Task: estimate the r2SCAN+rVV10 result for SnSiTe2 [Pm, monoclinic].
Answer: B0 36 GPa

As measured, SrSnO3 (Pnma) has a volume of 13.13 Å³/atom (diffraction).
Task: estimate the r2SCAN result for orthorhombic perovskite SrSnO3 [Pnma, orthorhombic].
Answer: mean atomic volume 13.2 Å³/atom

Task: estimate the perturbation theory (r2SCAN) result for MgAl2SiN4 [I-42m, tetragonal].
Answer: electronic relative permittivity εel provided to AMSET 4.2

Task: estimate the HSE06 result for SrLaTa2O3N3 [Cm, monoclinic].
Answer: formation enthalpy -2.29 eV per atom

Task: estimate the r2SCAN+rVV10 result for the Ga2SbAs (211) surface [I-42d, tetragonal].
Answer: surface formation energy 0.82 J/m²

Q: What does Boltzmann equation in r2SCAN give for magnesium aluminum sulfide (MgAl2S4) [Pnma, orthorhombic]?
A: The ratio of coherence conductivity κc to total lattice thermal conductivity κL at room temperature (BTE with the r2SCAN functional) is 8.00 %, the κL anisotropy (max/min) at room temperature from the r²SCAN phonon BTE is 2.06, the smallest eigenvalue of the κL tensor at room temperature (r2SCAN-BTE) is 3.54 W/m·K, the average phonon linewidth-to-frequency ratio at room temperature from the Boltzmann transport equation with r2SCAN is 1.40 %, the orientation-averaged phonon thermal conductivity at room temperature from r²SCAN Boltzmann transport calculations is 5.41 W/m·K and the direction-averaged κL (r2SCAN, 300 K, 20 nm grains) is 2.48 W/m·K.

Task: estimate the r2SCAN result for yttrium scandium germanide (Y2ScGe2) [P4/mbm, tetragonal].
Answer: median-to-maximum ratio of the plasma frequencies along the three principal axes 1, solar absorption efficiency of a flat surface 53 %, visible light transmittance of a film 10 nm thick 29 %, −ε1/ε2 at 633 nm 0.00, R at 633 nm 45 % and reflectance difference between polarizations at 633 nm 3 points

Task: estimate the PBEsol result for Ba3Pd6Pb5 [Immm].
Answer: mean atomic volume 24.3 Å³/atom

Q: What does r2SCAN give for intermetallic HfTi3 [P63/mmc, hexagonal]?
A: The shear modulus is 53 GPa and the Young's modulus of elasticity is 137 GPa.

Experiment gives CaGe2O5 (phase not stated) a static permittivity of 10.9 (ceramic, at 10 GHz).
Q: What does r2SCANh give for triclinic CaGe2O5?
A: The static dielectric constant is 10.9.

Task: estimate the r2SCAN result for MoB-type WB.
Answer: electrical resistivity due to phonon scattering at room temperature in the direction of highest conductivity, calculated with r²SCAN 13.50 uOhm cm, resistivity ratio of the least conductive to the most conductive direction at the r2SCAN level 1.38, phonon contribution to the resistivity at 77 K (Ziman formula, r2SCAN meta-GGA) 1.88 uOhm cm, temperature coefficient of the phonon-limited resistivity at room temperature in r2SCAN 0.404 % per K, Drude mean free time of electrons at room temperature from the r2SCAN functional 9.4 fs and r2SCAN plasma frequency 5.90 eV

Q: What does HSE06 give for thallium yttrium telluride (TlYTe2) [R-3m, rhombohedral]?
A: The theoretical bandgap is 1.01 eV.

Task: estimate the PBEsol+DMFT at 600 K with no U on the anions, paramagnetic, at long wavelengths result for Mg3FeO4 [C2/m].
Answer: static electronic refractive index (DFT+DMFT) 1.859

Task: estimate the r2SCAN result for the intermetallic Fe8Co2Ga (40-3) surface [C2/m, monoclinic].
Answer: E_vac − EF 4.82 eV

In the lab, NiCO3 (R-3c) shows a volume of 8.98 Å³/atom (diffraction).
Task: estimate the B3LYP result for NiCO3 [R-3c].
Answer: mean atomic volume 9.3 Å³/atom

Q: What does r2SCAN give for barium gallium hydride (BaGa2H2) [P-3m1, trigonal]?
A: The magnetic moment is 0.00 μB per atom.

Task: estimate the HSE06 result for W2TeS3 [P3m1, trigonal].
Answer: theoretical bandgap 0.92 eV

Task: estimate the r2SCAN result for scandium bismuth telluride (Sc4Bi3Te) [Cmmm, orthorhombic].
Answer: mean atomic volume 26.7 Å³/atom

Q: What does r2SCAN+rVV10 give for NdSCl [P21/c, monoclinic]?
A: The volumetric mass density is 4.36 g/cm³ and the decomposition energy ΔEd (compound minus competing phases) is 10 meV/atom.

Q: What does HSE06 give for Ag2CdGeTe4 [I-4, tetragonal]?
A: The theoretical minimum direct band gap is 0.82 eV and the theoretical Eg (with SOC) is 0.57 eV.

Q: What does HSE06 give for Ba3AlSbO7 [I4mm, tetragonal]?
A: The formation enthalpy is -2.51 eV per atom.

Task: estimate the r2SCAN result for Na3MoN3 [Cc].
Answer: mean atomic volume 15.0 Å³/atom

Q: What does r2SCAN give for intermetallic ZrCr2 [Cmcm, orthorhombic]?
A: The formation enthalpy is 0.13 eV per atom.

Q: What does r2SCAN+D4 give for Zr5As2Te4 [R-3m, rhombohedral]?
A: The B0 is 54 GPa.